formula	space group	case	lab value	functional	remark	result
Al6Ti7	R-3m	neutral Ti vacancy (VTi) (15-fold site), 52 atoms per supercell	-	r²SCAN	-	density of states within about 0.4 eV of the Fermi energy 0.788 states/eV per atom
SnPbSTe	Cm	(010) surface, 4.3 Å thin film	-	r²SCAN	-	computed energy gap 1.56 eV
SnCu2Pd2	C2/m	-	-	r²SCAN	-	density of states within about 0.4 eV of the Fermi energy 0.354 states/eV per atom
wadsleyite (Mg2SiO4)	Imma	Ni dopant on a Si site (NiSi), 1/4 substitution	undoped Mg2SiO4 (forsterite, Pnma): band gap = 8.8 eV	BLYP	-	computed width of the largest electronic gap close to EF 3.240 eV; computed ε(lowest unoccupied) − ε(highest occupied) 0.091 eV
GeP	R3m	sheet, 4L	-	HSE06+D3(BJ)	doubtful	electron affinity χ 4.39 eV
CuPt2Y	I4/mmm	(100) surface, 8.2 Å thin film	-	PBEsol	-	surface energy 1.72 J/m2
Pb3MgS3Se	Cm	-	-	TASK	-	direction-averaged hole mass mh (harmonic mean) 0.275 m_e
SnIn3Sr3Ge2H3	R3	-	-	PBEsol	-	speed of sound (longitudinal, polycrystalline) 3.940 km/s; aggregate shear-wave velocity VS 2.381 km/s; elastic Debye temperature θD 279.9 K
Gd2OS2	P21/c	(110) surface, 10.6 Å thin film	-	HISS	-	electron affinity χ 2.29 eV
NbTi2CN2	I4/mmm	(001) surface, 12.8 Å thin film	-	HSE06	-	computed energy gap 0.00 eV
NbHf3CN2	Imm2	(010) surface, 11.3 Å thin film	-	WC	doubtful: it includes the strain energy of another functional's geometry	surface energy 1.68 J/m2
SnCoLa5	P4/mmm	Ni dopant on a Co site (NiCo), 1/4 substitution	-	PBEsol	-	density of states within about 0.4 eV of the Fermi energy 1.195 states/eV per atom
scheelite-type MoBaO4	-	(001) surface, 12.6 Å thin film	-	LDA	-	electron affinity χ 2.90 eV
BiSc5Te4	Immm	(010) surface, 5.8 Å thin film	-	HSE06	doubtful: it includes the strain energy of another functional's geometry	surface energy 0.25 J/m2
LaO2	P-1	-	-	HSE06	-	computed energy gap 0.00 eV
In3PAs2	Pm	-	In3PAs2 (alloy, F-43m): band gap = 0.7 eV (0 K, transmission edge and photoluminescence)	HSE06	-	computed energy gap 0.72 eV